- RbCo3O6 [No. 12]: HSE magnetic moment 0.0 μB/atom
- Ga4Cr2O9 [No. 165]: r²SCAN magnetic moment 0.0 μB/atom
- Ga3SiCN3 [No. 156]: HSE06+D3 magnetic moment 0.0 μB/atom
- Mo3Se3Br [R-3]: r²SCAN+rVV10 (remark: the magnetic order is undecided) magnetic moment 0.1 μB/atom
- Sc3VO [No. 123]: r²SCAN magnetic moment 0.0 μB/atom
- KVO3 [No. 57]: r²SCAN+U magnetic moment 0.0 μB/atom
- NbMo6 [No. 166]: r²SCAN magnetic moment 0.0 μB/atom
- PtGeTe [P213]: r²SCAN+rVV10 magnetic moment 0.0 μB/atom
- Hf2CuSi2 [No. 12]: r²SCAN magnetic moment 0.0 μB/atom
- PrThPd6 [No. 225]: r²SCAN (remark: 4f moments left out) magnetic moment 0.0 μB/atom
- ZrNbN2 [No. 123]: r²SCAN magnetic moment 0.0 μB/atom
- orthorhombic perovskite YInO3: r²SCAN magnetic moment 0.0 μB/atom
- Zr6FeTe2 [No. 189]: r²SCAN (remark: the magnetic order is undecided) magnetic moment 0.1 μB/atom
- MnAl3 [No. 194]: r²SCAN magnetic moment 0.6 μB/atom
- BaMg2Sb2 [No. 164]: HSE magnetic moment 0.0 μB/atom
- Zr2Te3S3 [No. 6]: r²SCAN+rVV10 magnetic moment 0.0 μB/atom
- Co10Ge3O16 [No. 166]: r²SCAN+U+rVV10 magnetic moment 0.4 μB/atom
- Mg3TeO6 [R-3]: r²SCAN+rVV10 magnetic moment 0.0 μB/atom
- AgCdGaTe3 [No. 8]: HSE magnetic moment 0.0 μB/atom
- TaFe4Ir [No. 156]: r²SCAN magnetic moment 1.7 μB/atom
- Cs3MgH5 [I4/mcm]: r²SCAN+rVV10 magnetic moment 0.0 μB/atom
- double perovskite Ca2FeMoO6: r²SCAN+U magnetic moment 0.0 μB/atom [experiment: saturation moment per atom = 0.37 μB (monoclinic double perovskite, ceramic, SQUID magnetometry)]
- AgCdAlTe3 [No. 8]: r²SCAN+rVV10 magnetic moment 0.0 μB/atom
- Ta2SbS10 [No. 18]: r²SCAN+D4 magnetic moment 0.0 μB/atom
- SrZn(OH)4·H2O [No. 2]: r²SCAN+rVV10 magnetic moment 0.0 μB/atom
- K2CN2 [No. 12]: HSE magnetic moment 0.0 μB/atom
- Y2Ge2O7 [No. 14]: r²SCAN magnetic moment 0.0 μB/atom
- La3ZnGe3 [No. 44]: r²SCAN (remark: the magnetic order is undecided) magnetic moment 0.0 μB/atom
- Ba5In4Bi5 [No. 104]: r²SCAN+rVV10 magnetic moment 0.0 μB/atom
- NaTbSe2 [R-3m]: r²SCAN (remark: 4f moments left out) magnetic moment 0.0 μB/atom
- CaIr2Zn9 [No. 141]: r²SCAN magnetic moment 0.0 μB/atom
- Fe3O2(O2)3 [No. 166]: HSE magnetic moment 0.5 μB/atom